DFT results

Compound; Space group; Case; Theory; Result; measured
Mo₃ReS₆Te₂; Imm2; (010) biaxial strain, ε = -0.75%; r2SCAN+D3(BJ); "density of states within about 0.4 eV of the Fermi level 0.264 states/eV per atom; energy relative to the unstrained cell 1.491 meV/atom; mean in-plane stress, positive in tension -1.552 GPa"; -
MgAl2Nb6C3; Cm; Cm order with 67% unlike pairs; MS-PBEl; density of states within about 0.4 eV of the Fermi level 0.373 states/eV per atom; -
Ca₄Ir₂NiPtN₄; Fmmm; -; r²SCAN; density of states within about 0.4 eV of the Fermi level 0.336 states/eV per atom; -
TiSb₄; Ibam; -; HISS+SOC; density of states within about 0.4 eV of the Fermi level 0.399 states/eV per atom; -
TiV₂NbO₈; P2/m; at 2.5 GPa; r2SCAN+SOC; "density of states within about 0.4 eV of the Fermi level 0.366 states/eV per atom; largest spin moment on one atom 1.435 μB; largest orbital moment on one atom, in size 0.030 μB"; -
FeCo9Pt2; P3m1; +1% biaxial strain in the (11-20) plane; TM; "density of states within about 0.4 eV of the Fermi level 0.890 states/eV per atom; spin polarisation near the Fermi level -62.52 %; largest spin moment on one atom 2.724 μB"; -
W₂Co₂Ni₃; Cmmm; FM configuration; LDA; "density of states within about 0.4 eV of the Fermi level 1.159 states/eV per atom; spin polarisation near the Fermi level -14.61 %; largest spin moment on one atom 1.161 μB"; -
Au₉In₃Bi₂Sb; R3; at 8 GPa; LDA; density of states within about 0.4 eV of the Fermi level 0.325 states/eV per atom; -
Sc3CoAg2; Cmmm; -; HISS; density of states within about 0.4 eV of the Fermi level 0.510 states/eV per atom; -
Ti₄CoNiAl₅; Pm; (010) biaxial strain, ε = -2%; HISS; "density of states within about 0.4 eV of the Fermi level 0.325 states/eV per atom; mean in-plane stress, positive in tension -6.175 GPa"; -
Zr2NbSn2Se10; P3m1; -; r2SCAN+rVV10; density of states within about 0.4 eV of the Fermi level 0.201 states/eV per atom; -
Ba₅YC₆; C2/m; -; r²SCAN; density of states within about 0.4 eV of the Fermi level 1.100 states/eV per atom; -
Fe₂AlB₂ MAB phase; -; up-up-down spin configuration; GGA-PBEsol; "density of states within about 0.4 eV of the Fermi level 0.627 states/eV per atom; spin polarisation near the Fermi level -4.18 %; largest spin moment on one atom 1.056 μB"; Fe2AlB2 (Cmmm): ordered moment 1.19 μB (powder, for Fe, 2 K, saturation magnetization per Fe atom)
Co₂NiIr₂Al₅; P1; Cm ordering; r²SCAN; "density of states within about 0.4 eV of the Fermi level 0.280 states/eV per atom; spin polarisation near the Fermi level 34.82 %; largest spin moment on one atom 0.996 μB"; -
WSiO4; Pmm2; Pmm2 order with 40% unlike pairs; vdW-DF; density of states within about 0.4 eV of the Fermi level 0.230 states/eV per atom; -
ordered NbSe₀.₅S₀.₅; Cm; (001) biaxial strain, ε = +1%; MS-B86bl; density of states within about 0.4 eV of the Fermi level 0.645 states/eV per atom; -
Ba2FeF6; I4/mmm; spins ferromagnetic; vdW-DF-cx; "density of states within about 0.4 eV of the Fermi level 0.371 states/eV per atom; spin polarisation near the Fermi level -100 %; largest spin moment on one atom 3.620 μB"; Ba2FeF6 (I4/mmm): ordered moment 3.46 μB (for Fe, 4.2 K)
SnSi₅; P3̄m1; -; GGA-PBEsol; density of states within about 0.4 eV of the Fermi level 0.227 states/eV per atom; -
ordered Co₃Al₂.₅Ga₁.₅; Pm; Pm ordering, 42% unlike pairs; r2SCAN+rVV10; density of states within about 0.4 eV of the Fermi level 0.662 states/eV per atom; -
TaMn2B; Cmcm; -; LDA; density of states within about 0.4 eV of the Fermi level 0.837 states/eV per atom; -
PtSSe; P3m1; (0001) biaxial strain, ε = -1.5%; rev-vdW-DF2; "density of states within about 0.4 eV of the Fermi level 0.201 states/eV per atom; energy relative to the unstrained cell 4.641 meV/atom; mean in-plane stress, positive in tension -2.602 GPa"; -
Ge5Si3C6; Cm; -; SCAN+rVV10; density of states within about 0.4 eV of the Fermi level 0.096 states/eV per atom; -
VNiAs; Pnma; ε_[100] = +3%, uniaxial; r²SCAN; "density of states within about 0.4 eV of the Fermi level 0.597 states/eV per atom; energy relative to the unstrained cell 5.575 meV/atom; uniaxial stress, positive in tension 4.805 GPa"; -
Sc₈ZrP₆; R3̄; at 1.5 GPa; r²SCAN; density of states within about 0.4 eV of the Fermi level 0.442 states/eV per atom; -